Computed values

At the r²SCANh level, C4H5BrN2O [P-1] shows a calculated band gap of 4.96 eV.

According to HSE06+D3(BJ), CTe2 (carbon ditelluride) [Cmce] has a calculated band gap of 0.53 eV.

At the DD-PBE0 level, ScSiSe3 [P-31m] shows a calculated band gap of 1.97 eV.

At the HSE06 level, Ca2Sn3O8 [C2/m] shows a calculated band gap of 4.27 eV.

According to r²SCAN, Ca2NiZn2 [Immm] has a calculated band gap of 0.00 eV.

According to HSE06, In2SbSe [R-3m] has a calculated band gap of 0.00 eV.

At the r²SCAN level, Ba2CaTaO6 [C2/m] (+0.5% biaxial strain in the (001) plane) shows a calculated band gap of 0.00 eV.

At the PBEsol level, Cr3Rh4 [I4/mmm] shows a calculated band gap of 0.00 eV.

According to rVV10, C6H3I3 [P212121] (at 6 GPa) has a calculated band gap of 2.25 eV.

According to PBEsol, Ti2Co4GaAl [I-4m2] has a calculated band gap of 0.00 eV.

According to B1WC, BaCrO4 (barium chromate) [I41/a] (at 10 GPa) has a calculated band gap of 4.01 eV. As measured, BaCrO4 (Pnma) at ambient pressure has a band gap of 2.6 eV.

At the PBEsol level, MgHg2Be2Te5 [R3m] (at 4 GPa) shows a calculated band gap of 0.71 eV.

At the HSE06 level, VNi7Ge2 [I4/mmm] shows a calculated band gap of 0.00 eV.

At the r²SCAN+SOC level, In3AuAl3Ge2 [P-62m] (+1.2% biaxial strain in the (10-10) plane) shows a calculated band gap of 0.00 eV.

According to WC, PbIn2Te4 [I422] has a calculated band gap of 0.59 eV.

At the DD-r²SCANH level, AgSbS2 (silver antimony sulfide) [Pnma] shows a calculated band gap of 1.93 eV. In experiments on AgSbS2 (phase not stated), the band gap is 1.73 eV.

According to HSE06, orthorhombic barium disilicide (-1.5% biaxial strain in the (010) plane) has a calculated band gap of 1.32 eV. As measured, unstrained BaSi2 (Pnma) has a band gap of 1.24 eV (diffuse reflectance).

At the DD-PBE0 level, RbKS [Pnma] shows a calculated band gap of 4.20 eV.

According to HSE12, Cu2ZnGeTe4 [I-4] (+1.5% uniaxial strain along [001]) has a calculated band gap of 0.77 eV.

According to HSE06, NbRu3 [I4/mmm] has a calculated band gap of 0.00 eV. In the lab, NbRu3 (phase not stated) shows a band gap of 0 eV (a metal, no gap).

At the r²SCAN level, CsPbI3 [Cmcm] (+0.8% biaxial strain in the (001) plane) shows a calculated band gap of 2.75 eV.

At the LDA level, ReCr5 [Cmmm] shows a calculated band gap of 0.00 eV.

According to PBEsol, CeIrAl4Ge2 [P4/mmm] has a calculated band gap of 0.00 eV.

According to PBEsol+DMFT, CuFe2Se4 [C2/m] has a calculated band gap of 0.00 eV.